Computed values

r²SCAN+rVV10 run on SbF4 (P21/c) finished: volume = 15 Å³/atom; vs measured: volume = 15.59 Å³/atom (diffraction)
r²SCAN+U run on Na3Tl3PuBr8 (R-3m) finished: volume = 34 Å³/atom
r2SCAN run on Sr2Y2Sn2O (I4/mmm) finished: volume = 28 Å³/atom
r2SCAN run on Pt4AgB (C2/c) finished: volume = 15 Å³/atom
r2SCAN run on marcasite-type FeSe2 (Pnnm) finished: volume = 16 Å³/atom; vs measured: volume = 16.61 Å³/atom (diffraction)
r2SCAN run on HfTi2Zn9 (R-3m) finished: volume = 15 Å³/atom
r2SCAN run on ScZr9In2 (P4/mmm) finished: volume = 23 Å³/atom
r2SCAN run on Sc2TaFe2 (Cmmm) finished: volume = 17 Å³/atom
r2SCAN run on Cu3(PO4)2·H2O (C2/c) finished: volume = 10 Å³/atom; vs measured: volume = 10.33 Å³/atom (diffraction)
r2SCAN run on Sc2W4Ga3C3 (C2/c) finished: volume = 14 Å³/atom
r²SCAN+rVV10 run on Pb3SI3Br (P21/m) finished: volume = 35 Å³/atom; vs measured: volume = 34.20 Å³/atom (293 K, diffraction)
r2SCAN run on VMn3Ir12 (P4/mmm) finished: volume = 14 Å³/atom